Formula, Symmetry, Case, Functional, Remark, Result, observed
RhPt2Sn2, P-3m1, -, GGA-PBEsol, without LO-TO splitting, highest phonon wavenumber at q = 0 (without LO–TO splitting) 195 cm^-1, -
BeZnBr4, I222, -, r2SCAN+D3(BJ), -, highest Γ-point phonon frequency of the simulation cell 493.7 cm^-1, -
CaBiSe3, C2/m, -, GGA-PBEsol, -, volume per atom 30.2 Å3/atom, -
Pb7SSe5Te, R3m, -, PET-OMat-S (machine-learned potential), -, volume per atom 30.3 Å3/atom, -
Zr2Ta2SiGe, Imma, "+2% biaxial strain in the (001) plane, other dimensions held", PET-OMAD-S (machine-learned potential), -, "strain energy 14.35 meV per atom; average in-plane normal stress (+ tensile, − compressive) 6.225 GPa", -
Cs2LiInF6, P-3m1, -, GGA-PBEsol, -, lowest optical phonon frequency at Γ (imaginary shown as negative) 39.67 cm^-1; average ε∞ 2.307; polarization-averaged long-wavelength refractive index 1.519; Δn (ne − no) 0.013, -
SrCaZr2O6, Pmc2_1, -, GGA-PBEsol, -, lowest optical phonon frequency at Γ (imaginary shown as negative) 99.24 cm^-1; average ε∞ 4.677; polarization-averaged long-wavelength refractive index 2.163, -
SnGeS4, Pc, -, r2SCAN meta-GGA, -, volume per atom 26.2 Å3/atom, -
CaPdH2, R-3m, -, PET-OMat-S (machine-learned potential), -, E_f -0.50 eV per atom, -
rutile SnO2, P42/mnm, -, PET-MAD-S 1.6 (machine-learned potential), -, "lattice thermal conductivity at 300 K, averaged over x, y and z 42.94 W/m·K; 300 K lattice thermal conductivity (LTC) transverse to the c axis 36.15 W/m·K; phonon thermal conductivity along the c-axis at 300 K 56.50 W/m·K; isotropic average of the lattice thermal conductivity tensor at 300 K in the absence of isotopic disorder 45.47 W/m·K", "thermal conductivity 0.29 W/(cm K), thermal conductivity 55 W/(m K) (rutile, in the basal plane), thermal conductivity 98 W/(m K) (along c, 300 K)"
Y2CuIn, Fm-3m, -, r2SCAN meta-GGA, doubtful: two programs disagree under PBEsol, macroscopic Grüneisen parameter at 300 K 1.913, -
Mg2Sn2P3As, C2, "+2.25% biaxial strain in the (001) plane, other dimensions held", PBEsol+D3(BJ), -, "strain energy 10.58 meV per atom; average in-plane normal stress (+ tensile, − compressive) 2.914 GPa", -